Simulation summary

r2SCAN meta-GGA gives hexagonal Mg₁₄TiCu (P6̄m2, No. 187) a log moment slope with log volume of 0.83 and a hydrostatic bulk modulus of 44.6 GPa.

r2SCAN meta-GGA gives orthorhombic Dy₂Co₂Al (Immm, No. 71) (remark: 4f moments left out) a log moment slope with log volume of 3.49 and a hydrostatic bulk modulus of 82.9 GPa.

r2SCAN meta-GGA gives hexagonal Nb₂FeAl₃ (P6₃/mmc, No. 194) a log moment slope with log volume of 1.29 and a hydrostatic bulk modulus of 158 GPa.

r2SCAN meta-GGA predicts that orthorhombic Mn₆Co₅Ga (Cmmm, No. 65) has a log moment slope with log volume of 0.54 and a hydrostatic bulk modulus of 149 GPa.

r2SCAN meta-GGA predicts that cubic NbNi₄Ir (F4̄3m, No. 216) has a log moment slope with log volume of 1.73 and a hydrostatic bulk modulus of 261 GPa.

r2SCAN meta-GGA predicts that monoclinic CoTi₄S₈ (C2/m, No. 12) has a log moment slope with log volume of 2.42 and a hydrostatic bulk modulus of 61.8 GPa.

r2SCAN meta-GGA predicts that monoclinic Fe₂Ni (C2/m, No. 12) has a log moment slope with log volume of 0.47 and a hydrostatic bulk modulus of 187 GPa. Experimentally, Fe2Ni (alloy, Fm-3m) has a bulk modulus of 101.6 GPa (298 K, adiabatic).

r2SCAN meta-GGA predicts that tetragonal ordered FeRh₂In₀.₅Ga₀.₅ (P4/mmm, No. 123) has a log moment slope with log volume of 0.42 and a hydrostatic bulk modulus of 202 GPa.